First-principles data

monoclinic PdFeSi2 (0 0 1) (P21), 14.0 Å film by GGA-PBE (remark: doubtful) -> work function Φ 4.61 eV
hexagonal HgPbSeTe (P63mc), two-dimensional crystal, 1 layer by PBEsol+D3(BJ) (remark: doubtful) -> EA 5.31 eV
orthorhombic Ti2CN (1 0 0) (Pmmn), 9.0 Å film by DFT-LDA -> work function Φ 4.00 eV
zinc-blende magnesium oxide (1 1 0), 6.5 Å film by r2SCAN+D4 -> calculated electronic band gap 3.41 eV [expt.: bulk MgO (Fm-3m): band gap 7.8 eV]
WSiC2 (P3m1), (11-20) surface, 9.3 Å film by GGA-PBEsol -> work function Φ 4.62 eV
Hf5C2N3 (C2/m) by GGA-PBEsol -> length of lattice vector a 5.575 angstrom, unit-cell edge length b 3.219 angstrom, cell length c 13.24 angstrom
monoclinic ordered Sc0.6In0.4N (C2/m) by r²SCAN -> ΔHf -1.25 eV atom⁻¹
2H-tungsten ditelluride, two-dimensional crystal, 1 layer by rev-vdW-DF2 -> reciprocal of the direction-averaged inverse hole effective mass 0.427 mₑ